Computed values

PET-OMat-S (machine-learned potential) predicts that FeMgRb2H6 (P-3m1) has a bulk modulus of 21 GPa.
r²SCAN+SOC gives an iodine-on-tellurium substitution (5-fold site) in Sc4Te4Se (C2/m) (1 of 12 replaced) (remark: doubtful: it includes the strain energy of another functional's geometry) a substitution energy of 0.58 eV.
PBEsol gives a neutral tellurium vacancy (site 1 of 2) in Ba2GeO2Te2 (P2_1/m) (supercell size: 28 atoms, reference: pure elements) a formation energy of 1.16 eV.
PET-OMat-S (machine-learned potential) gives the (11-20) surface plane of ScRbS2 (R-3m) (t_film = 5.7 Å) a surface energy of 0.51 J/m2.
LAK gives Si2GeO6 (C222) (remark: doubtful: it includes the strain energy of another functional's geometry) an energy of mixing from SiO2 and GeO2 in the P6222 structure of 4.195 meV/atom.
r²SCAN-L gives a hafnium-on-titanium substitution in TiZrGe (I4/mmm) (1 of 10 replaced) (remark: doubtful: it includes the strain energy of another functional's geometry) a substitution energy of 0.34 eV.
HSE06 predicts that a neutral O vacancy (site 2 of 4) in LaScGe2O7 (C2) (33-atom cell) has a largest shift of a host atom of 0.221 Å.
PBEsol predicts that a tantalum-on-vanadium substitution (site 1 of 4) in Mo3V8Ti (P3m1) (1 of 24 replaced) has a density of states within about 0.4 eV of the Fermi level of 0.826 states/eV per atom.
PBEsol gives a thin (110)-oriented layer of Cu2Nb (film thickness ~10 Å, {100}-oriented with respect to the parent cubic axes, Co in place of the outermost Cu) a mean distance to the nearest neighbour of 2.488 Å, a height between the outermost atoms of 7.768 Å and a distance from a replaced site to the nearest atom of the rest of the film of 2.409 Å.
WC predicts that the (10-11) surface plane of Rh3Mg2Ge2 (R-3m) (t_film = 7.2 Å) (remark: doubtful: it includes the strain energy of another functional's geometry) has a surface energy of 1.81 J/m2.
As measured, Co2P2O7 (P21/c) has a volume of 10.99 Å³/atom (173 K, diffraction). PBEsol predicts that Co2P2O7 (P2_1/c) (remark: not the ground state) has a volume of 10.7 Å³/atom.
BEEF-vdW predicts that the (110) surface plane of Sn2Ca2AsP (P4mm) (t_film = 11.8 Å) has a density of states within about 0.2 eV of the Fermi level of 0.290 states/eV per atom.
PET-OMat-S (machine-learned potential) predicts that an arsenic-on-silicon substitution in Au2YSi2 (I4/mmm) (1 of 10 replaced) has a substitution energy of 0.43 eV.
SOGGA predicts that a neutral Cu vacancy (3-fold site) in Sr3Cu4As4 (P-3m1) (33-atom cell) has a density of states within about 0.4 eV of the Fermi level of 0.426 states/eV per atom.
PBEsol gives Rb5CuBi2 (R-3m) an elastic constant C44 of 1.94 GPa, a highest zone-centre vibration of the computed cell of 213.2 cm⁻¹, a Poisson's ratio (Hill average) of 0.346, a longitudinal speed of sound in a polycrystal of 2.073 km/s, a transverse speed of sound in a polycrystal of 1.006 km/s and an elastic Debye temperature of 97.86 K.
PBEsol gives the (101) surface plane of Co3Si (I4/mcm) (t_film = 6.0 Å) a density of states within about 0.2 eV of the Fermi level of 1.476 states/eV per atom, a spin polarisation near the Fermi level of -55.99 % and a largest spin moment on one atom of 1.361 μB.
LDA predicts that a hafnium-on-zirconium substitution (10-fold site) in CuZr2Si4 (Cmcm) (25% Hf doping) has a density of states within about 0.4 eV of the Fermi level of 0.277 states/eV per atom.
PBEsol gives the (101) surface plane of RuCeAsO (P4/nmm) (t_film = 7.2 Å) a surface energy of 1.64 J/m2.
PBEsol gives CuAg6 (R-3) a density of states within about 0.4 eV of the Fermi level of 0.270 states/eV per atom.
PBEsol gives an iron-on-tantalum substitution in cubic double perovskite TaAlSr2O6 (1 of 4 replaced) (remark: doubtful: two programs disagree under PBEsol) a substitution energy of 7.18 eV.
HSE06 gives CdPb2SSe2 (I4mm) a computed widest gap near the Fermi level of 0.444 eV and a computed gap between filled and empty levels of 0.444 eV.
r²SCAN+rVV10 predicts that a neutral chlorine vacancy (site 1 of 3) in HMnCl3 (P-1) (30 atoms per supercell) (remark: not the ground state) has a net spin moment of the cell of 29 μB and a largest spin moment on one atom of 4.539 μB.
r2SCAN predicts that a zinc-on-aluminum substitution in AlMoTa2N2 (P4/nmm) (1 of 8 replaced) has a lattice constant a of 3.062 Å, a lattice constant c of 15.61 Å, a mean distance from the doped site to its nearest neighbour of 2.428 Å and a change in volume per atom of 0.121 %.
r2SCAN gives a lead-on-lanthanum substitution in LTO CuLa2O4 (1 of 8 replaced) a lattice constant a of 5.312 Å, a lattice constant b of 13.31 Å, a lattice constant c of 5.354 Å, a mean distance from the doped site to its 8 nearest neighbours of 2.762 Å and a change in volume per atom of -0.635 %.